First-principles data

When AlGaO3 (alloy, R-3c) is measured, the band gap is 6.45 eV (film, XPS energy-loss onset). The (0001) surface plane of rhombohedral AlGaO3 (space group R-3, #148) (13.4 Å thick film) was studied in HSE06@PBE, where its calculated smallest direct gap equals 5.271 eV. Lu4Pt2CoNiSb4 (space group R3m) was studied in r2SCAN (remark: doubtful: it includes the strain energy of another functional's geometry), where its energy of mixing from Lu2PtNiSb2 and Lu2PtCoSb2 in the R3m structure equals -2.356 meV/atom.